Simulation summary

WSnS4 [Imma], +1% uniaxial strain along [010], other dimensions held by PBEsol => DOS within ~0.4 eV of E_F 0.389 states/eV per atom, strain energy per atom 0.332 meV/atom, uniaxial normal stress (compression negative) 0.400 GPa
Ag2HfMoF12 [Cmmm], +2% uniaxial strain along [010] by rev-vdW-DF2 => mean atomic volume 15.9 Å³ per atom
trigonal GaAl2AsSb2 [P3m1, no. 156] by PBEsol => formation energy per atom -0.19 eV/atom
tetragonal PbGa [I-4m2, no. 119] by PET-MAD-S 1.6 (machine-learned potential) => formation energy per atom 0.20 eV/atom
Sn4SSe2Te [Cm] by PBE (remark: doubtful) => average electron effective mass 0.14 m₀
rhombohedral ScAlBi2 [R3m, no. 160] by PBEsol (remark: doubtful: it includes the strain energy of another functional's geometry) => formation energy per atom 0.03 eV/atom
monoclinic Cs2AgCuO2 [C2/m, no. 12] by PBEsol => calculated direct band gap 1.254 eV
tetragonal NdZnSbO [P4/nmm, no. 129], -0.75% biaxial strain parallel to (001) by LDA => cell parameter a 4.021 angstrom, unit-cell edge length c 9.406 angstrom, volumetric mass density 7.585 g/cm^3, mean nearest-neighbour distance 2.481 angstrom, shortest O–neighbor distance in the first coordination shell 2.291 angstrom, maximum first-shell bond length around oxygen 2.291 angstrom; vs experiment: unstrained NdZnSbO (ZrCuSiAs type, tetragonal, P4/nmm): a = 4.159, c = 9.454 Å (300 K, X-ray diffraction)
orthorhombic TiGeSi [Fdd2, no. 43], -1.6% biaxial strain parallel to (001) by PBEsol => maximum first-shell bond length around germanium 2.811 angstrom, ε_⊥ (normal to the (001) plane) 0.382 %
hexagonal MoReS4 [P-6m2, no. 187] by PBE => DOS within ~0.2 eV of E_F 0.538 states/eV per atom, spin polarization ratio near the Fermi energy 19.47 %, maximum spin magnetic moment on a single atom 0.392 Bohr magnetons
triclinic Mg4SiGe3N8 [P1, no. 1] by mBJ (remark: doubtful) => hole effective mass m_h* harmonically averaged over directions 2.788 m₀
Pt4Mn3Al [Im-3m] by MACE-MPA-0 (machine-learned potential) (remark: not the ground state) => second-order elastic constant C11 174.0 GPa, second-order elastic constant C12 212.5 GPa, second-order elastic constant C44 112.0 GPa
defect chalcopyrite mercury gallium selenide, -2% biaxial strain parallel to (001) by PET-MAD-S 1.6 (machine-learned potential) => mean atomic volume 25.7 Å³ per atom
LaHO2 [P21/m] by PBEsol => average electron effective mass 0.53 m₀
trigonal Sn3S4Se2 [P-3m1, no. 164], P-3m1 atomic arrangement with 17% mixed pairs by LDA => formation energy per atom -0.44 eV/atom
orthorhombic Ba3Ti2SnO9 [Cmmm, no. 65] by PBE (remark: doubtful) => average electron effective mass 1.55 m₀
wurtzite aluminum nitride [P63mc, no. 186] by GW (G0W0 from PBEsol) => calculated direct band gap 5.755 eV; vs experiment: band gap 6.02 eV (wurtzite, 298 K)
rhombohedral Zr4TiN5 [R-3m, no. 166] by r2SCAN => cell parameter a 3.203 angstrom, unit-cell edge length c 39.09 angstrom, volumetric mass density 6.925 g/cm^3, mean nearest-neighbour distance 2.252 angstrom
rhombohedral PdCoOSe [R3m, no. 160] by PBEsol => formation energy per atom -0.38 eV/atom
Sr3SO6, sheet by GLLB-SC (remark: doubtful) => hole effective mass m_h* harmonically averaged over directions 1.940 m₀
hexagonal Cd3BiNAs2 [P-6m2, no. 187], at 6 GPa by LDA => mean atomic volume 23.3 Å³ per atom
TaVN2 [P-6m2] by RPBE (remark: doubtful) => DOS within ~0.2 eV of E_F 0.082 states/eV per atom
cubic tin selenide (SnSe) [F-43m, no. 216] by LDA => mean atomic volume 35.5 Å³ per atom; vs experiment: SnSe (Fm-3m): volume 27.27 Å³/atom (diffraction)
tetragonal TlGaBi2 [P4/mmm, no. 123] by PET-OMAD-S (machine-learned potential) => mean atomic volume 27.6 Å³ per atom
rhombohedral YLuO3 [R-3, no. 148], at 4.5 GPa by PBEsol (remark: doubtful) => calculated VBM–CBM gap 4.45 eV
tetragonal strontium magnesium tungstate (Sr2MgWO6) [I4/m, no. 87] by PBEsol => average electron effective mass 1.19 m₀
NaAg3Al [P6/mmm] by r2SCAN => DOS within ~0.2 eV of E_F 0.248 states/eV per atom
trigonal Sr3O2Te [P-3m1, no. 164] by GW (G0W0 from LDA) => calculated VBM–CBM gap 0.98 eV
Mo3S4Se2, sheet, both in-plane lattice constants changed by -0.5% by SevenNet-0 (machine-learned potential) => strain energy per atom 0.734 meV/atom, average in-plane stress (tensile positive) -0.788 N/m
tetragonal Al2BiAs [P-4m2, no. 115] by LDA => Hill shear modulus 30.63 GPa, Hill Young's modulus E_H 78.02 GPa, second-order elastic constant C11 104.7 GPa, second-order elastic constant C12 24.69 GPa, second-order elastic constant C13 43.17 GPa, second-order elastic constant C33 85.40 GPa
orthorhombic V6Ga2Si3 [Ibam, no. 72] by PBE => calculated gap between occupied and unoccupied bands at the sampled k-points (may overestimate the band gap, reported as 0 below 0.1 eV) 0.00 eV
WMoTe4 [Pmma], +1% uniaxial strain along [001] by rVV10 => cell parameter a 14.20 angstrom, lattice parameter b 3.591 angstrom, unit-cell edge length c 6.297 angstrom, volumetric mass density 8.170 g/cm^3, mean nearest-neighbour distance 2.767 angstrom, shortest Mo–neighbor distance in the first coordination shell 2.765 angstrom